When ordered In0.25Al0.75 in No. 194 is calculated with DFT-PBE, the formation energy is 0.2 eV per atom.
We ran DFT-HSE06 on quartz (silica) in No. 154 (+3% [1-100] uniaxial strain) and found that its calculated minimum vertical band gap is 7.704 eV. When unstrained SiO2 (P42/mnm) is measured, the optical gap is 8.75 eV (single crystal, 290 K, optical absorption threshold).
When MgZn2O3 in I-4m2 (+2.4% biaxial strain in the (001) plane) is calculated with rigid-ion Morse (force field), the strain energy is 2.575 meV atom⁻¹ and the mean in-plane stress (negative in compression) is 1.341 GPa.
When ordered Sn0.5Si0.5O2 in No. 18 is calculated with MACE-MPA-0 (machine-learned potential), the formation energy is -2.1 eV per atom.